{"compound": "aluminum", "system": "(110)-cut slab, ~10 Å thick, outermost Al replaced by Ni", "method": "LDA", "density of states within about 0.2 eV of the Fermi level [states/eV per atom]": 0.487}
{"compound": "rhombohedral NbSiC2 (11-20) surface", "space_group": "No. 160", "system": "slab thickness = 6.4 Å", "method": "PBEsol", "surface energy [J/m2]": 1.94}
{"compound": "HfTiV2O8", "space_group": "P1", "method": "HSEsol", "net moment [μB/atom]": 0.17}
{"compound": "quartz-type germanium dioxide (0001) surface", "system": "slab thickness = 9.6 Å", "method": "HSE06", "electron affinity [eV]": 4.48}
{"compound": "rhombohedral lithium hexafluoroaurate (10-10) surface", "space_group": "No. 148", "system": "slab thickness = 5.8 Å", "method": "HSE06@PBE", "electron affinity [eV]": 6.90}
{"compound": "MnCoSb4", "space_group": "P2/m", "method": "MACE-MPA-0 (machine-learned potential)", "remark": "without LO-TO splitting", "top optical phonon [cm-1]": 249}
{"compound": "orthorhombic Fe2PtPd", "space_group": "No. 65", "system": "Au dopant on a Pd site, 25% Au substitution", "method": "r2SCAN+rVV10", "density of states within about 0.4 eV of the Fermi level [states/eV per atom]": 0.563, "spin polarisation near the Fermi level [%]": -54.50, "net spin moment of the cell [μB]": 27.52, "largest spin moment on one atom [μB]": 3.171}
{"compound": "trigonal ordered Ge1.5Si1.5C", "space_group": "No. 156", "method": "GFN1-xTB (tight binding)", "density of states within about 0.4 eV of the Fermi level [states/eV per atom]": 0.169}
{"compound": "full-Heusler Co2FeSi", "method": "LDA", "largest spin moment on one atom [μB]": 2.943, "expt.": "ordered moment 2.6 μB (L2_1 full Heusler, for Fe, 300 K, XMCD at L2)"}
{"compound": "rhombohedral Cd8Te3SSe4", "space_group": "No. 160", "method": "PBEsol", "density [g/cm³]": 5.651, "mean distance to the nearest neighbour [Å]": 2.640, "lattice constant a [Å]": 8.784, "lattice constant c [Å]": 21.50, "mean distance from S to its 4 nearest neighbours [Å]": 2.572, "mean distance from Te to its 4 nearest neighbours [Å]": 2.773}
{"compound": "rocksalt lead telluride", "space_group": "No. 225", "system": "Sb dopant on a Pb site, site fraction 1/16", "method": "LDA", "remark": "doubtful", "substitution energy [eV]": 0.96}
{"compound": "gallium selenide", "system": "neutral Se-site vacancy in a sheet, 32-atom simulation cell", "method": "LDA", "electron affinity [eV]": 4.03}
{"compound": "rhombohedral bismuth antimonide (11-20) surface", "space_group": "No. 160", "system": "slab thickness = 13.3 Å", "method": "PBE", "remark": "doubtful: it includes the strain energy of another functional's geometry", "surface energy [J/m2]": 0.31}
{"compound": "MoGe2", "system": "(001) film, about 12 Å thick, with Al for the outermost Ge", "method": "PBEsol+SOC", "density of states within about 0.2 eV of the Fermi level [states/eV per atom]": 0.769}
{"compound": "trigonal WNbSe3Te", "space_group": "No. 156", "system": "neutral Nb-site vacancy, 24 atoms per supercell, pure elements as reference", "method": "rev-vdW-DF2", "defect formation energy [eV]": 4.24}
{"compound": "cadmium iodide", "system": "Ga dopant on a Cd site in a sheet, site fraction 1/12", "method": "rSCAN", "net spin moment of the cell [μB]": 1, "largest spin moment on one atom [μB]": 0.309}
{"compound": "cubic niobium-tin", "method": "PBEsol", "volume [Å³/atom]": 18.1, "expt.": "volume 18.33 Å³/atom (diffraction)"}
{"compound": "tetragonal Nb4FeSi", "space_group": "No. 124", "method": "r²SCAN", "theoretical band gap [eV]": 0.00}
{"compound": "ferroelectric lithium niobate (11-20) surface", "space_group": "No. 161", "system": "slab thickness = 5.2 Å", "method": "HSE06@PBE", "theoretical band gap [eV]": 5.44, "expt.": "bulk LiNbO3 (R3c): optical gap 3.68 eV (direct, stoichiometric composition)"}
{"compound": "hexagonal diamond tin (0001) surface", "space_group": "No. 194", "system": "15.4-Å-thick slab passivated with hydrogen", "method": "LDA", "density of states within about 0.2 eV of the Fermi level [states/eV per atom]": 0.028}
{"compound": "C54 titanium disilicide (001) surface", "system": "slab thickness = 6.4 Å", "method": "MACE-MPA-0 (machine-learned potential)", "surface energy [J/m2]": 1.75}
{"compound": "2H-WSSe", "space_group": "P63mc", "system": "sheet, 2 layers", "method": "rev-vdW-DF2", "hole mass (harmonic mean over directions) [m_e]": 1.269}
{"compound": "orthorhombic CdZn2Se3 (010) surface", "space_group": "No. 44", "system": "slab thickness = 18.7 Å", "method": "Stillinger-Weber (force field)", "surface energy [J/m2]": 0.91}
{"compound": "monoclinic BiSb3Se3Te3", "space_group": "No. 6", "system": "neutral Bi self-interstitial, 40 atoms per supercell, pure elements as reference", "method": "PBE+D3(BJ)", "remark": "doubtful", "defect formation energy [eV]": 2.08}